Computed values

LDA gives tetragonal MgScSe₂I [#119] (at p = 4.5 GPa) a calculated bandgap of 1.7 eV.
HSE06@PBE gives orthorhombic SnC₂O₆ [#21] a calculated bandgap of 4.3 eV.
WC gives orthorhombic tantalum niobium nitride (TaNb₄N₅) [#38] a calculated bandgap of 0.0 eV.
PBE0@PBE predicts that rhombohedral lithium tantalum oxide (LiTaO₃) [#161] (at p = 12 GPa) has a calculated bandgap of 6.7 eV. Experiment gives LiTaO3 (R3c) at ambient pressure a band gap of 4.8 eV (powder, UV-vis diffuse reflectance).
LDA predicts that orthorhombic Cu₂WS₂Se₂ [#42] (at p = 6 GPa) has a calculated bandgap of 0.4 eV.
GLLB-SC gives a nanosheet of W₃S₄Se₂ (uniaxially strained by +3% along a shortest lattice vector) a calculated bandgap of 2.3 eV.
GW (G0W0 from PBE) predicts that t-HfO₂ has a calculated bandgap of 6.1 eV. In experiments on HfO2 (monoclinic, P21/c), the band gap is 5.8 eV.
revPBE gives Pb2SnZrO6 [P4/mmm] (at 12 GPa) a calculated bandgap of 2.6 eV.
r²SCAN gives rhombohedral yttrium aluminum oxide (YAlO₃) [#155] a calculated bandgap of 4.8 eV.
HSEsol predicts that monoclinic Li₄GeSiSe₆ [#8] has a calculated bandgap of 2.4 eV.
PBEsol gives hexagonal scandium gallium oxide (ScGaO₃) [#194] ((0001)-plane biaxial strain: +1%) a calculated bandgap of 2.8 eV.
GFN1-xTB (tight binding) predicts that rock salt AgCl ((001)-plane biaxial strain: -0.5%) has a calculated bandgap of 1.8 eV. Experimentally, unstrained AgCl (Fm-3m) has a band gap of 3.3 eV (approximate).